{"compound": "InAlMg2P2O10", "space_group": "P2_1, #4", "method": "MACE-MPA-0 (machine-learned potential)", "elastic-constant Debye temperature TD [K]": 424.5}
{"compound": "1T-NbSe2", "space_group": "P-3m1, #164", "system": "free-standing 2D crystal, 2 layers", "method": "PBE+D3(BJ)", "cleavage energy Ecl [J m⁻²]": 0.64}
{"compound": "ordered W0.5Mo0.5Se2", "space_group": "P-6m2, #187", "system": "neutral selenium-on-tungsten antisite defect (SeW), 24-atom cell", "method": "optB86b-vdW", "total magnetic moment per cell [μ_B]": 0.000, "largest on-site spin moment [μ_B]": 0.000}
{"compound": "MoTiCS", "space_group": "P-6m2, #187", "method": "PET-OMat-S (machine-learned potential)", "B0 [GPa]": 193}
{"compound": "HfTeS2", "space_group": "P21/m", "system": "sheet, 2 layers", "method": "optB88-vdW", "DOS within ~0.2 eV of EF [states/eV per atom]": 0.124}
{"compound": "isoferroplatinum (FePt3)", "system": "(111) facet, 4.5 Å film", "method": "vdW-DF-cx", "remark": "not the ground state", "DOS within ~0.2 eV of EF [states/eV per atom]": 1.197, "spin polarisation in the vicinity of the Fermi level [%]": -25.09, "largest on-site spin moment [μ_B]": 3.240}
{"compound": "CuPt-ordered Ga0.5Al0.5As", "method": "HSE06@PBE", "computed smallest valence-to-conduction band gap at the same k-point [eV]": 1.324}
{"compound": "AlGaO3", "space_group": "R-3", "method": "GW (G₀W₀@PBE)", "computed bandgap energy [eV]": 6.35, "experiment": "AlGaO3 (alloy, R-3c): band gap 6.45 eV (film, XPS energy-loss onset)"}
{"compound": "Ge3Si", "space_group": "C2/m", "system": "neutral Si-on-Ge antisite (next to 4 Ge), under +1% of biaxial strain in the (11-20) plane, 32-atom cell", "method": "LDA", "computed HOMO-LUMO gap [eV]": 0.037}
{"compound": "MgCd2Te3", "space_group": "P3m1", "system": "(11-20) surface, 9.3 Å film", "method": "HSE06", "computed smallest valence-to-conduction band gap at the same k-point [eV]": 2.460}
{"compound": "alpha-BiB3O6", "method": "PBE", "lattice parameter along the a axis [angstrom]": 6.884, "cell parameter along the b axis [angstrom]": 5.579, "unit cell dimension c [angstrom]": 6.697, "experiment": "a = 7.116, b = 4.993, c = 6.508 Å (monoclinic, crystal structure from earlier work, on the paper's own axes)"}
{"compound": "Bi3NiPt2Lu3", "space_group": "Imm2, #44", "method": "PBEsol", "formation energy per atom [eV/atom]": -0.91}
{"compound": "InAlSb2", "space_group": "R3m", "method": "PBEsol", "formation energy per atom [eV/atom]": -0.08}
{"compound": "BN", "space_group": "Fmm2, #42", "system": "free-standing 2D crystal, 2 layers", "method": "HSE06@PBE", "conduction band minimum below the vacuum level [eV]": 1.11, "experiment": "BN (cubic, F-43m): electron affinity -0.3 eV"}
{"compound": "NbP2", "space_group": "C2/m, #12", "system": "(100) facet, 7.7 Å film", "method": "r²SCAN", "work function [eV]": 3.79}
{"compound": "PtRu2", "space_group": "C2/m, #12", "system": "(110) facet, 10.4 Å film", "method": "r²SCAN", "work function [eV]": 4.62}